Computed values

Crystal & Symmetry & System & Method & Remark & Result & measured \\
\hline
Nb$_2$CSe$_2$ & R$\bar{3}$m & - & r2SCAN+D3(BJ) & - & density of states within about 0.2 eV of the Fermi level 0.209 states/eV per atom & - \\
MgMnSe$_2$ & P4/mmm & under an applied pressure of 10 GPa & WC & not the ground state & net magnetic moment 1.06 μB/atom & - \\
NaCu3Te2 & R-3m & - & r²SCAN & doubtful: this method may have relaxed the cell to another structure than the given one & formation energy -0.30 eV/atom & - \\
SrTiO$_3$ & I4/m & - & HSEsol & - & calculated smallest direct gap 4.443 eV & SrTiO3 (cubic perovskite, Pm-3m): smallest direct gap = 3.77 eV (single crystal, 300 K, spectroscopic ellipsometry) \\
CaTeO4 & I41/a & - & SevenNet-l3i5 (machine-learned potential) & - & volume 13.7 Å³/atom & CaTeO4 (Pna21): volume = 16.87 Å³/atom (293 K, diffraction) \\
Zn$_6$IrPt & P4/mmm & - & DFT-LDA & - & density of states within about 0.2 eV of the Fermi level 0.285 states/eV per atom & - \\
Li3N & P6/mmm & +2% biaxial strain in the (0001) plane & r²SCAN & - & static dielectric constant 10.5 & unstrained Li3N (P6/mmm): static permittivity = 6 (along c, infrared reflectivity) \\
C$_{14}$H$_8$Se$_2$ & P2$_1$/c & - & HSE06+D3(BJ) & - & volume 11.4 Å³/atom & volume = 12.07 Å³/atom (298 K, diffraction) \\
SnPt$_3$Te$_8$ & C2/m & - & MACE-MPA-0 (machine-learned potential) & doubtful: it includes the strain energy of another functional's geometry & formation energy -0.35 eV/atom & - \\
CoPtIr$_2$Si$_5$ & P3m1 & - & OFR2 & doubtful: it includes the strain energy of another functional's geometry & formation energy -0.42 eV/atom & - \\
MgZnSn2As4 & Ama2 & - & WC & doubtful: it includes the strain energy of another functional's geometry & formation energy -0.16 eV/atom & - \\
CoNi$_3$Cu$_4$ & Cmm2 & - & HSE & doubtful: the cell isn't fully relaxed & density of states within about 0.2 eV of the Fermi level 0.255 states/eV per atom; spin polarisation near the Fermi level -10.24 %; largest spin moment on one atom 2.387 μB & - \\
TiW$_4$ & I4/m & - & EAM (force field) & - & shear modulus (Hill average) 129.1 GPa; Young's modulus (Hill average) 329.7 GPa; elastic constant C11 408.3 GPa; elastic constant C12 149.4 GPa; elastic constant C13 170.7 GPa; elastic constant C33 417.0 GPa & - \\
ordered Zr$_{0.5}$Ti$_{0.5}$PdSi & R3m & - & GGA-PBEsol & - & formation energy -0.75 eV/atom & - \\
Co$_4$RuNi & P$\bar{6}$m2 & - & r2SCAN+rVV10 & - & density of states within about 0.2 eV of the Fermi level 0.771 states/eV per atom; spin polarisation near the Fermi level -39.04 %; largest spin moment on one atom 1.936 μB; orbital moment of the most magnetic element 0.076 μB & - \\
HfSn$_3$O$_8$ & C222 & - & r²SCAN & doubtful & hole mass (harmonic mean over directions) 2.784 m_e & - \\
CdHg3Te4 & Pmn21 & -1.5% biaxial strain in the (001) plane & M06-SX & - & calculated band gap 0.46 eV & - \\
Sc2Se3 & Fddd & +1% biaxial strain in the (001) plane & SG4 & - & energy relative to the unstrained cell 1.434 meV/atom; mean in-plane stress, positive in tension 1.056 GPa & - \\
Ti6PtIn & Pm-3 & at 1.5 GPa & SCAN+rVV10 & - & calculated band gap 0.00 eV & - \\
Rb$_4$AuI$_2$Cl & P$\bar{1}$ & - & PET-OMat-S (machine-learned potential) & - & transverse speed of sound in a polycrystal 1.189 km/s; elastic Debye temperature 108.9 K & - \\
Pt4MgGa5 & Cm & +2% uniaxial strain along [001], other dimensions held & MS-B86bl & - & density of states within about 0.2 eV of the Fermi level 0.263 states/eV per atom & - \\
CoPtAuAgSn$_4$ & Cm & at the lattice parameters of CoNiAuAgSn$_4$ & GGA-PBEsol & - & mean distance to the nearest neighbour 2.589 Å; mean distance from the Pt site to its 8 nearest neighbours 2.684 Å & - \\
Ag$_8$In$_2$Sb & C2/m & - & GGA-PBEsol & - & density of states within about 0.4 eV of the Fermi level 0.262 states/eV per atom & - \\
Rb3TaTe4 & I-43m & +2.4% biaxial strain in the (001) plane & HSE & - & calculated smallest direct gap 2.099 eV; hole mass (harmonic mean over directions) 0.912 m_e; energy relative to the unstrained cell 4.440 meV/atom; mean in-plane stress, positive in tension 0.578 GPa & - \\
B1 InN & - & - & HSE & - & volume 12.5 Å³/atom & InN (P63mc): volume = 15.39 Å³/atom (diffraction) \\
ordered Mg$_{0.2}$Cd$_{0.8}$S$_{0.6}$Te$_{0.1}$Se$_{0.3}$ & Pm & under an applied pressure of 2 GPa & HSE & - & calculated smallest direct gap 1.794 eV & - \\
Ta2MoPt & P4/mmm & - & r2SCAN+SOC & - & volume 16.6 Å³/atom & - \\
Ag2ZnGa2S5 & Cm & - & HSE & - & calculated band gap 1.69 eV & - \\
MoReIrGe & F$\bar{4}$3m & - & OFR2 & - & density of states within about 0.2 eV of the Fermi level 1.059 states/eV per atom; mean Fermi velocity 2.768 10⁵ m/s & - \\
ordered In$_{0.5}$Ga$_{0.5}$P & P3m1 & - & GFN1-xTB (tight binding) & without LO-TO splitting & highest zone-center phonon frequency 341 cm-1 & In0.5Ga0.5P (alloy, F-43m): highest zone-centre phonon = 372 cm⁻¹ (infrared transmission) \\
zircon LuVO$_4$ & - & +3% biaxial strain parallel to (001) & HSE & - & lattice constant a 7.265 Å; lattice constant c 6.132 Å; density 5.950 g/cm³; mean distance to the nearest neighbour 1.813 Å; shortest distance from O to its first shell of neighbours 1.704 Å; longest distance from O to its first shell of neighbours 1.704 Å & LuVO4 (zircon-type, I41/amd): density = 6.266 g/cm³ (single crystal, 296 K, X-ray density, single-crystal X-ray diffraction); unstrained LuVO4 (I41/amd): a = 7.024, c = 6.229 Å (single crystal, 296 K, single-crystal XRD) \\
Lu2CCl2 & R-3m & - & rev-vdW-DF2 & doubtful & hole mass (harmonic mean over directions) 0.921 m_e & - \\